Calculated properties

Au-Ag compound AuAg (Pmmn) / EAM (force field) / atomic volume: 16.8 Å³/atom
vanadium iron oxide VFe5O8 (C2/m) / PBE+U / enthalpy of formation: -1.78 eV/atom
magnesium tin oxide MgSnO2 (P4mm), at 6 GPa / PBE+D3 / atomic volume: 14.9 Å³/atom
AlBNP (P3m1) / rev-vdW-DF2 / average DOS within approximately ±0.2 eV of the Fermi level: 0.134 states/eV per atom
Pt4GeSi3 (Pmc21) / optB88-vdW (remark: doubtful: it includes the strain energy of another functional's geometry) / enthalpy of formation: -0.54 eV/atom
Ge3S2Se4 (P3m1) / GGA-PBE (remark: doubtful) / average DOS within approximately ±0.2 eV of the Fermi level: 0.187 states/eV per atom
CsCl-type AlSc / r²SCAN (remark: without LO-TO splitting) / highest optical phonon frequency at Γ: 297 cm-1
HgS2Se2Zn3 (P3m1) / HSE06@PBE / calculated bandgap energy: 1.78 eV
H2NbO6Ta (R3) / MACE-MPA-0 (machine-learned potential) (remark: without LO-TO splitting) / highest optical phonon frequency at Γ: 1251 cm-1
Mg2PbS2Se (P3m1) / GGA-PBE / atomic volume: 28.3 Å³/atom
indium vanadium oxide InVO4 (Cmmm) / CHGNet 0.3.0 (machine-learned potential) / atomic volume: 11.7 Å³/atom; vs experimental value: InVO4 (Cmcm): volume 13.53 Å³/atom (diffraction)
Mg-Ni-Zn compound MgNi2Zn (Fm-3m) / GGA-PBEsol / average DOS within approximately ±0.2 eV of the Fermi level: 0.583 states/eV per atom / Fermi-surface average of vF: 4.553 10⁵ m/s
Cs2AgBiIBr5 (I4mm), at 4 GPa / GGA-PBE / calculated Eg (direct): 2.164 eV
InAlO3 (R3c), +1.5% biaxial strain in the (0001) plane / GGA-PBE / atomic volume: 10.8 Å³/atom
hafnium tungsten titanium oxide HfWTi2O8 (Imm2) / r²SCAN / maximum distance from Ti to its first-shell neighbors: 2.022 Å
Fe-Ni compound Fe7Ni (P-6m2), -1% [0001] uniaxial strain / GGA-PBEsol / mean transverse strain ε_trans: 0.168 %